DFT results

As measured, unstrained GaN (F-43m) has a highest zone-centre phonon of 552 cm⁻¹. With GFN1-xTB (tight binding), we obtain for zinc-blende GaN (F-43m) (-2.4% biaxial strain in the (110) plane) (remark: without LO-TO splitting) a highest Γ-point phonon frequency of 440 cm^-1.
Calculations on CsPbBr₂I (P4/mmm) (+1.6% uniaxial strain along [110], other dimensions held) with PET-MAD-S 1.6 (machine-learned potential) yield an E(ε) − E(0) of 1.048 meV/atom and a σ (uniaxial, tension positive) of 0.479 GPa.
With PET-MAD-S 1.6 (machine-learned potential), we obtain for HfMoN2 (P-6m2) (+1% biaxial strain in the (0001) plane) a lowest zone-centre optic mode frequency (negative when imaginary) of 121.0 cm^-1.
With vdW-DF-cx, we obtain for ZrTa₂C₃ (Immm) a theoretical Eg of 0.0 eV.